First-principles data

Q: What does PET-OMat-S (machine-learned potential) give for MnSO4 (Cmcm) (-1.2% biaxial strain in the (001) plane) (remark: without LO-TO splitting)?
A: The top zone-centre optical mode is 1170 cm-1.

Q: What does PET-OMAD-S (machine-learned potential) give for strontium lanthanum silver selenide (SrLaAgSe$_{3}$) (C2/m, #12) (remark: without LO-TO splitting)?
A: The top zone-centre optical mode is 168 cm-1.

Task: estimate the r2SCAN meta-GGA result for β′-CdAg (biaxial ε$_{∥}$ = +0.75%, (001) plane) (remark: without LO-TO splitting).
Answer: top zone-centre optical mode 129 cm-1

Q: What does PET-OMat-S (machine-learned potential) give for Mn4Co3Pt (P4/mmm) (remark: without LO-TO splitting)?
A: The top zone-centre optical mode is 295 cm-1.

Q: What does PET-OMat-S (machine-learned potential) give for vanadium telluride (V$_{3}$Te$_{4}$) (R$\bar{3}$, #148) (remark: without LO-TO splitting)?
A: The top zone-centre optical mode is 262 cm-1.

Task: estimate the EAM (force field) result for Fe2PtNi9 (P4/mmm) (remark: without LO-TO splitting).
Answer: top zone-centre optical mode 309 cm-1

Q: What does GFN1-xTB (tight binding) give for In$_{3}$BP$_{3}$As (P3m1, #156) (remark: without LO-TO splitting)?
A: The top zone-centre optical mode is 615 cm-1.

Task: estimate the DFT (PBEsol) result for zinc oxide (ZnO) (remark: without LO-TO splitting).
Answer: top zone-centre optical mode 531 cm-1
Measurements on it find a highest zone-centre phonon of 552 cm⁻¹ (the silent B1 mode, at 10 K, by inelastic neutron scattering, on a single crystal).

Task: estimate the PET-MAD-S 1.6 (machine-learned potential) result for InGa$_{5}$AsBi$_{5}$ (P3m1, #156) (remark: without LO-TO splitting).
Answer: top zone-centre optical mode 240 cm-1

Task: estimate the MACE-MPA-0 (machine-learned potential) result for HgZn$_{2}$S$_{2}$Te (Imm2, #44) (remark: without LO-TO splitting).
Answer: top zone-centre optical mode 271 cm-1

Q: What does DFT (PBEsol) give for CdLa2MnO6 (R-3) (remark: without LO-TO splitting)?
A: The top zone-centre optical mode is 661 cm-1.

Q: What does PET-MAD-S 1.6 (machine-learned potential) give for mercury cadmium tin sulfide (HgCd$_{2}$SnS$_{4}$) (Cmmm, #65) (remark: without LO-TO splitting)?
A: The top zone-centre optical mode is 243 cm-1.

Task: estimate the PET-MAD-S 1.6+D3(BJ) (machine-learned potential) result for La$_{2}$STeH$_{2}$ (P$\bar{3}$m1, #164) (remark: without LO-TO splitting).
Answer: top zone-centre optical mode 926 cm-1

Q: What does MACE-MPA-0 (machine-learned potential) give for Ga4Al2As3Sb3 (P3m1) (remark: without LO-TO splitting)?
A: The top zone-centre optical mode is 303 cm-1.

Q: What does PET-OMat-S (machine-learned potential) give for Zr4Ru8SnGe3 (Pm-3m) (remark: without LO-TO splitting)?
A: The top zone-centre optical mode is 280 cm-1.

Q: What does MACE-MPA-0 (machine-learned potential) give for Mo4Ir3Ni3 (P3m1) (remark: without LO-TO splitting)?
A: The top zone-centre optical mode is 220 cm-1.

Q: What does DFT (PBEsol) give for intermetallic Pd$_{5}$In$_{2}$ (Cccm, #66) (remark: without LO-TO splitting)?
A: The top zone-centre optical mode is 219 cm-1.

Task: estimate the MACE-MPA-0 (machine-learned potential) result for intermetallic Co$_{2}$NiGa$_{3}$ (P4/mmm, #123) (remark: doubtful: it relaxed to a cell whose proportions differ from the given one's by over 8%; without LO-TO splitting).
Answer: top zone-centre optical mode 223 cm-1

Task: estimate the r2SCAN meta-GGA result for intermetallic VMnIrNi (Pmmm, #47) (remark: doubtful; without LO-TO splitting).
Answer: top zone-centre optical mode 280 cm-1

Task: estimate the DFT (PBEsol) result for Li3Hg2In3Se8 (P-4) (remark: without LO-TO splitting).
Answer: top zone-centre optical mode 346 cm-1

Task: estimate the DFT (PBEsol) result for magnesium lithium phosphide (MgLiP) (P4/nmm, #129) (remark: without LO-TO splitting).
Answer: top zone-centre optical mode 455 cm-1

Task: estimate the DFT (PBEsol) result for CrGa3 (I4/mmm) (remark: not the ground state; without LO-TO splitting).
Answer: top zone-centre optical mode 229 cm-1

Q: What does DFT-LDA give for PuPd3C (Pm-3m) (remark: without LO-TO splitting)?
A: The top zone-centre optical mode is 423 cm-1.

Q: What does PET-OMat-S (machine-learned potential) give for intermetallic Ti$_{3}$Co$_{2}$Ga$_{3}$ (P$\bar{6}$2m, #189) (remark: without LO-TO splitting)?
A: The top zone-centre optical mode is 253 cm-1.

Q: What does PET-OMat-S (machine-learned potential) give for ZrSi$_{5}$Ge$_{6}$ (C222, #21) (remark: without LO-TO splitting)?
A: The top zone-centre optical mode is 371 cm-1.

Task: estimate the SevenNet-l3i5 (machine-learned potential) result for cesium niobium oxide (CsNbO$_{3}$) (P4mm, #99) (remark: without LO-TO splitting).
Answer: top zone-centre optical mode 848 cm-1

Task: estimate the MACE-MPA-0 (machine-learned potential) result for CuBa$_{2}$B$_{2}$O$_{6}$ (R$\bar{3}$m, #166) (remark: without LO-TO splitting).
Answer: top zone-centre optical mode 1102 cm-1

Task: estimate the MACE-MPA-0 (machine-learned potential) result for intermetallic MnIr$_{2}$Ga$_{4}$ (R$\bar{3}$m, #166) (remark: without LO-TO splitting).
Answer: top zone-centre optical mode 228 cm-1

Q: What does SevenNet-l3i5 (machine-learned potential) give for PbCu3Te2Se2 (Fmm2) (remark: without LO-TO splitting)?
A: The top zone-centre optical mode is 203 cm-1.

Q: What does PET-OMat-S (machine-learned potential) give for Ga$_{2}$BeSiN$_{4}$ (I$\bar{4}$2m, #121) (remark: without LO-TO splitting)?
A: The top zone-centre optical mode is 766 cm-1.

Q: What does MACE-MPA-0 (machine-learned potential) give for TaSi$_{6}$CGe$_{6}$ (R3m, #160) (remark: without LO-TO splitting)?
A: The top zone-centre optical mode is 587 cm-1.

Q: What does PET-OMat-S (machine-learned potential) give for magnesium scandium nitride (Mg$_{2}$ScN) (R$\bar{3}$m, #166) (remark: without LO-TO splitting)?
A: The top zone-centre optical mode is 458 cm-1.